scandium orthoaluminate perovskite(0 1 0) surface (space group Pnma, #62); r²SCAN+rVV10; VBM depth below vacuum (semi-local functional) 5.80 eV; semilocal electron affinity χ = E$_{vac}$ − E$_{C}$ 0.61 eV
h-zirconium ruthenium phosphide(20$\bar{2}$1) surface (space group P$\bar{6}$2m, #189); DFT-r2SCAN; surface energy σ 1.86 J/m²
GdNi2Sn2 (space group P4/nmm), (100) surface; DFT-r2SCAN; surface energy σ 1.18 J/m²
ordered AuIn$_{0.5}$Al$_{0.5}$O$_{2}$ (space group P$\bar{3}$m1, #164); G0W0 with spin-orbit coupling; calculated band gap E$_{g}$ 1.19 eV
pyrochlore Gd$_{2}$Mn$_{2}$O$_{7}$; DFT-r2SCAN; E$_{form}$ -2.87 eV/atom
CuNbTe$_{2}$(1 0 $\bar{1}$) surface (space group P2$_{1}$/m, #11); RPBE; DFT-RPBE adsorption energy E$_{ads}$ of O 0.017 eV; DFT-RPBE OOH adsorption energy 3.31 eV; RPBE adsorption energy difference ΔE_O − ΔE_OOH -3.29 eV
La$_{5}$BiAs$_{4}$ (space group R$\bar{3}$m, #166); r²SCAN+rVV10; E$_{form}$ -1.71 eV/atom
Ni2PdSi4 (space group R-3m), (10-10) surface, no spin; DFT-r2SCAN; surface energy σ 1.63 J/m²
SrCaBe4N4 (space group P-3m1); DFT-r2SCAN; B$_{0}$ 153 GPa
Bi2NiMnO6 (space group C2/c); r²SCAN+U+rVV10; cell volume per atom 11.6 Å3/atom
Rh$_{2}$In$_{3}$(0001) surface (space group P$\bar{3}$m1, #164); DFT-r2SCAN; hydrogen adsorption energy calculated with the r²SCAN functional -0.51 eV; sulfur adsorption energy calculated with the r²SCAN functional -0.918 eV; hydrogen adsorption energy minus sulfur adsorption energy with the r2SCAN meta-GGA functional 0.41 eV
La$_{6}$Mg$_{6}$Pd$_{6}$H (space group P$\bar{6}$, #174), spin polarization neglected; DFT-r2SCAN; calculated density 6.15 g/cc; E$_{coh}$ per atom 3.84 eV/atom; density of states at the Fermi level 0.718 per eV per atom
PbLa16Ni7Ir8O48 (space group P-1); r²SCAN+U; B$_{0}$ 169 GPa
Ag$_{2}$ZrF$_{7}$ (space group Cmcm, #63); DFT-HSE06; calculated minimum vertical gap between the valence and conduction bands 2.61 eV
Fe$_{7}$Ge(1 1 2) surface (space group I4/mmm, #139); DFT-r2SCAN; surface energy σ 2.10 J/m²
BiSb$_{3}$Te$_{6}$ (space group R$\bar{3}$m, #166); r²SCAN+rVV10; net spin moment 0.00 μB per atom
MnB$_{2}$O$_{4}$(0 0 1) surface (space group Pbcn, #60); r²SCAN+U; surface energy σ 0.52 J/m²
Hf$_{4}$AlC$_{2}$(1 3 0) surface (space group Cmcm, #63); DFT-r2SCAN; surface energy σ 1.95 J/m²
Fe$_{3}$Ir$_{5}$(1 1 0) surface (space group Cmmm, #65); DFT-r2SCAN; surface energy σ 2.59 J/m²
Bi$_{3}$SbS$_{6}$ (space group P2$_{1}$/m, #11); r²SCAN+rVV10; cell volume per atom 24.9 Å3/atom
Zr$_{15}$N$_{16}$ (space group P$\bar{1}$, #2), $\mathrm{Ni_{i}}$ center; DFT-r2SCAN; interstitial nickel binding energy -1.02 eV; relaxation volume Ω$_{rel}$ of an interstitial nickel atom 2.6 Å3; Ni-induced change in net cell magnetic moment (one atom added) 0.00 μB
Gd(SH)S (space group P2$_{1}$/c, #14); r²SCAN+rVV10; B$_{0}$ 56 GPa
Mg$_{4}$VO$_{5}$ (space group I4/m, #87); r²SCAN+U; cell volume per atom 9.5 Å3/atom
Cu$_{2}$Mn(AsO$_{4}$)$_{2}$ (space group P$\bar{1}$, #2); r²SCAN+U; shear modulus G 39 GPa; Young's modulus E 102 GPa
TiS (space group P63/mmc); DFT-r2SCAN; shear modulus G 83 GPa; Young's modulus E 210 GPa
Hf$_{3}$Al$_{3}$N (space group Fd$\bar{3}$m, #227); DFT-r2SCAN; net spin moment 0.00 μB per atom
Ti$_{5}$Sb$_{3}$ (space group Pnma, #62); DFT-r2SCAN; E$_{form}$ -0.56 eV/atom
BaCuSeF (space group P4/nmm, #129); DFT-HSE06; calculated band gap E$_{g}$ 2.55 eV [measured: band gap 3.0 eV (P4/nmm, 298 K, bulk, undoped)]
Ti8NiZn3 (space group P4/mmm), (110) surface, no spin; DFT-r2SCAN; work function 4.23 eV
Tl$_{2}$Cu$_{2}$S$_{3}$(1 0 1) surface (space group Pnma, #62); DFT-r2SCAN; work function 4.22 eV
LaYNi$_{10}$ (space group Pmmm, #47); DFT-r2SCAN; calculated band gap E$_{g}$ 0.00 eV
Ca$_{6}$TiO$_{8}$ (space group Fm$\bar{3}$m, #225); a hybrid's calculation of manganese's light (HSE06 ΔSCF on r²SCAN+U's structure, scaled to measurement); emission energy E$_{em}$ of Mn²⁺ 1.961 eV